First-principles data

We ran r2SCAN+rVV10 on Sr2ZnP (space group Amm2) and found that its bulk modulus K is 43 GPa.
When NaGaMo<sub>2</sub>O<sub>8</sub> (space group C2/c) is calculated with DFT-r2SCAN, the ΔE<sub>hull</sub> is 1 meV atom⁻¹, the energy of cohesion is 5.30 eV atom⁻¹ and the theoretical density is 3.95 g/cm³.
When KNaIn<sub>2</sub>Br<sub>8</sub> (space group I-4m2) is calculated with DFT-r2SCAN, the r²SCAN bandgap excluding SOC is 3.39 eV.
When CaBi2 (space group I41/amd) is calculated with r2SCAN+rVV10 (remark: metallic, and in good metals electrons carry most of the heat), the electronic thermal conductivity at 300 K from the Wiedemann–Franz law (r2SCAN) is 18 W/mK, the ratio of bulk modulus to shear modulus is 2.23, the longitudinal speed of sound is 2.89 km/s, the shear wave velocity is 1.53 km/s, the average sound velocity is 1.71 km/s, the T<sub>Debye</sub> is 163 K and the glass limit of κ<sub>lat</sub> is 0.34 W/mK. Experiment gives CaBi2 (orthorhombic ZrSi2 type, Cmcm) a Debye temperature of 157 K (single crystal, calorimetric, low-temperature specific heat in 500 Oe).
When LiFe(SeO<sub>4</sub>)<sub>2</sub> (space group C2/m) is calculated with r2SCAN+U, the m<sub>e</sub>*[100] is 4.8 m_e and the electron effective mass along the b axis is 10 m_e.
We ran r2SCAN+rVV10 on BaCuCrTe<sub>3</sub> (space group Cmcm) and found that its Cr spin moment magnitude (with SOC) is 3.39 μ_B and its total spin mag. moment incl. SO coupling is 3.10 μB per formula unit.
When TlAcI (space group P-3m1) is calculated with DFT-HSE06, the calculated minimum direct energy gap is 0.73 eV, the calculated band gap with SOC is 0.45 eV and the calculated minimum direct band gap with spin-orbit coupling is 0.54 eV.
When RbK2GdTa2O8 (space group P-3m1) is calculated with DFT-r2SCAN, the formation energy from the elements is -2.88 eV atom⁻¹.
When Co<sub>2</sub>ZrIn (space group P6<sub>3</sub>/mmc) is calculated with DFT-r2SCAN, the calculated bandgap energy is 0.00 eV.
We ran r2SCAN+rVV10 on CsAgHfBr<sub>6</sub> (space group P-31c) and found that its V<sub>zz</sub>(Cs) is -5.13 ×10²¹ V/m², its Cs-site field-gradient asymmetry parameter is 0.00, its modulus of the cesium nuclear quadrupole coupling e²Qq/h is 0.425 MHz, its highest NQR transition frequency for Cs is 0.091 MHz, its V<sub>zz</sub>(Ag) is 1.11 ×10²¹ V/m² and its Ag-site field-gradient asymmetry parameter is 0.00.
We ran r2SCAN+rVV10 on Rb₂ThI₅Cl (space group I4mm, No. 107) and found that its volume is 44.2 Å3/atom.
We ran DFT-r2SCAN on Sc3Ni7B2 (space group P63/mmc) and found that its shortest Ni–B distance is 2.01 angstrom, its minimum Ni–Ni interatomic distance is 2.44 angstrom, its shortest Sc–B distance is 2.82 angstrom and its shortest Sc–Ni distance is 2.83 angstrom.
We ran DFT-r2SCAN on tetragonal lanthanum fluoride selenide and found that its V<sub>zz</sub>(La) is 3.87 ×10²¹ V/m², its La-site field-gradient asymmetry parameter is 0.00, its modulus of the lanthanum nuclear quadrupole coupling e²Qq/h is 19.3 MHz, its highest NQR transition frequency for La is 4.13 MHz, its V<sub>zz</sub>(Se) is -4.12 ×10²¹ V/m² and its Se-site field-gradient asymmetry parameter is 0.00.
When BaRhAs<sub>2</sub> (space group Cmcm) is calculated with DFT-r2SCAN, the mean imaginary dielectric constant ε₂ due to interband transitions at wavelengths of 800 to 2500 nm is 24.
We ran DFT-r2SCAN on BaMgAuAl<sub>2</sub> (space group Imm2) and found that its volume is 24.4 Å3/atom.
When Ti<sub>3</sub>RuIr<sub>2</sub> (space group P4/mmm) is calculated with DFT-r2SCAN, the CIELAB lightness L* is 79, the CIELAB red-green coordinate a* is -1, the CIELAB b* is 0.00 and the C*<sub>ab</sub> is 2.
We ran r2SCAN+U on Sr<sub>2</sub>CeTi<sub>2</sub>O<sub>7</sub> (space group I4/mmm) and found that its density of states at the Fermi level is 0.21 per eV per atom.
When MgZrAu2Ga2 (space group P-6m2) is calculated with DFT-r2SCAN, the shortest Au–Ga distance is 2.56 angstrom, the shortest Zr–Ga distance is 2.90 angstrom and the shortest Mg–Au distance is 2.98 angstrom.
When Hf<sub>2</sub>CrSi<sub>2</sub> (space group P4/mbm) is calculated with DFT-r2SCAN, the d ln μ/d ln V of the magnetic moment μ is 1.63 and the bulk modulus B is 146 GPa.
When zinc-blende ZnS (space group F-43m) is calculated with r2SCAN with spin–orbit coupling, the E<sub>g</sub> (r2SCAN+SOC) is 2.68 eV. When ZnS (F-43m) is measured, the band gap is 3.8 eV (sphalerite, p-type).
We ran DFT-r2SCAN on ScZr<sub>2</sub>Rh (space group I4/mmm) and found that its density of states at the Fermi level is 1.17 per eV per atom.
When C<sub>4</sub>H<sub>16</sub>N<sub>2</sub>O<sub>10</sub> (space group P-1) is calculated with r2SCAN+rVV10, the average Bader volume per C atom is 6.2 Å³, the average Bader volume per H atom is 2.9 Å³, the average Bader volume per O atom is 15.3 Å³ and the average Bader volume per N atom is 12.3 Å³.
When TiFeNi2 (space group P4/mmm) is calculated with DFT-r2SCAN, the imaginary part of the dielectric constant due to interband transitions at 0.5 eV is 24, the imaginary part of the dielectric constant due to interband transitions at 0.75 eV is 31, the imaginary part of the dielectric constant due to interband transitions at 1 eV is 28, the imaginary part of the dielectric constant due to interband transitions at 1.25 eV is 32, the imaginary part of the dielectric constant due to interband transitions at 1.5 eV is 41 and the imaginary part of the dielectric constant due to interband transitions at 2 eV is 43.
We ran DFT-r2SCAN on YCoGa3 (space group Pm-3m) and found that its V<sub>zz</sub>(Y) is 7.39 ×10²¹ V/m², its Y-site field-gradient asymmetry parameter is 0.00, its V<sub>zz</sub>(Co) is 3.93 ×10²¹ V/m², its Co-site field-gradient asymmetry parameter is 0.00, its modulus of the cobalt nuclear quadrupole coupling e²Qq/h is 39.9 MHz and its highest NQR transition frequency for Co is 8.55 MHz.
We ran DFT-r2SCAN on Mg<sub>2</sub>TiPd<sub>3</sub> (space group Cmmm) and found that its average Bader volume per Mg atom is 5.6 Å³, its average Bader volume per Ti atom is 9.9 Å³ and its average Bader volume per Pd atom is 24.6 Å³.
We ran r2SCAN shifted to the HSE06 gap on LiAg<sub>4</sub>F<sub>5</sub> (space group I4) and found that its n(0) is 2.01, its electronic dielectric constant is 4.06, its refractive index n (λ = 589 nm) is 2.18, its Δn (long-wavelength limit) is 0.034, its birefringence Δn at 589 nm is 0.112 and its photon energy hν at the 1 per micron onset of direct absorption is 1.81 eV.
When V<sub>2</sub>O<sub>4</sub>(SO<sub>4</sub>) (space group Pnma) is calculated with r2SCAN+rVV10, the V<sub>zz</sub>(V) is 4.25 ×10²¹ V/m², the V-site field-gradient asymmetry parameter is 0.11, the modulus of the vanadium nuclear quadrupole coupling e²Qq/h is 5.34 MHz, the highest NQR transition frequency for V is 1.14 MHz, the V<sub>zz</sub>(S) is -8.05 ×10²¹ V/m² and the S-site field-gradient asymmetry parameter is 0.33.
When MnSO<sub>4</sub>·4H<sub>2</sub>O (space group P2<sub>1</sub>/c) is calculated with r2SCAN+U+rVV10, the formation energy from the elements is -1.34 eV atom⁻¹. Measurements on it find a formation enthalpy of -2257 kJ/mol for MnSO4(H2O)4 (monoclinic, 298 K).
When Sr2GeSe3 (space group C2/c) is calculated with r2SCAN+rVV10, the valence-band separation E<sub>v1</sub> − E<sub>v2</sub> is 0.00 eV.
We ran r2SCAN shifted to the HSE06 gap on CsTlCrO4 (space group P21/m) and found that its n(0) is 2.04, its electronic dielectric constant is 4.17, its refractive index n (λ = 589 nm) is 2.13, its Δn (long-wavelength limit) is 0.099, its birefringence Δn at 589 nm is 0.133 and its Abbe value is 15.
When YFeGa<sub>3</sub> (space group Pm-3m) is calculated with DFT-r2SCAN, the density of states at the Fermi level is 0.43 per eV per atom.
We ran DFT-r2SCAN on YNi<sub>4</sub>Ga (space group P-6m2) and found that its V<sub>zz</sub>(Y) is 4.70 ×10²¹ V/m², its Y-site field-gradient asymmetry parameter is 0.00, its V<sub>zz</sub>(Ga) is -8.46 ×10²¹ V/m², its Ga-site field-gradient asymmetry parameter is 0.00, its modulus of the gallium nuclear quadrupole coupling e²Qq/h is 35.0 MHz and its highest NQR transition frequency for Ga is 17.5 MHz.